{"formula": "AgHgMo₂F₁₆", "sg": "P-1, No. 2", "xc": "r2SCAN+U", "largest atomic moment [μB]": 0.54, "magnetisation [T]": 0.00, "lead of parallel spins over the best other order [meV per magnetic atom]": -1}
{"formula": "ZnAlSbTe", "sg": "Pmm2, No. 25", "xc": "r2SCAN+rVV10", "formation energy [eV/atom]": -0.38}
{"formula": "Nb3NiB4", "sg": "Pmmm", "xc": "DFT-PBE", "density [g/cm³]": 7.47, "energy above competing phases [meV/atom]": 29, "cohesive energy [eV/atom]": 7.03, "states at Fermi level [per eV per atom]": 0.50}
{"formula": "ZrNiP", "sg": "P6₃/mmc, No. 194", "xc": "DFT-r2SCAN", "density [g/cm³]": 6.80, "energy above competing phases [meV/atom]": -46, "cohesive energy [eV/atom]": 5.83, "states at Fermi level [per eV per atom]": 0.56}
{"formula": "GdVWO6", "sg": "P21", "xc": "DFT-r2SCAN", "formation energy [eV/atom]": -2.88}
{"formula": "Rb2Zn3SiP4", "sg": "C222", "xc": "DFT-r2SCAN", "magnetic moment [μB/atom]": 0.00}
{"formula": "W₆Co₇", "sg": "R-3m, No. 166", "xc": "DFT-PBE", "density [g/cm³]": 15.11, "energy above competing phases [meV/atom]": 17, "cohesive energy [eV/atom]": 6.63, "states at Fermi level [per eV per atom]": 0.83}
{"formula": "PtCd₃Zn", "sg": "R-3m, No. 166", "xc": "DFT-r2SCAN", "magnetic moment [μB/atom]": 0.00}
{"formula": "RbFeTe₂", "sg": "F222, No. 22", "case": "transition: Néel", "xc": "r2SCAN+U linear response, Monte Carlo", "Néel temperature by linear response [K]": 394}
{"formula": "molybdenum borosilicide (T2)", "xc": "DFT-r2SCAN", "volume [Å³/atom]": 12.6, "experiment": "volume 12.46 Å³/atom (diffraction)"}
{"formula": "TlMoCl₄", "sg": "C2/m, No. 12", "xc": "DFT-HSE06", "magnetic moment [μB/atom]": 0.00}
{"formula": "Ag₃SbTe₃", "sg": "R-3, No. 148", "xc": "r2SCAN+rVV10", "bulk modulus [GPa]": 40}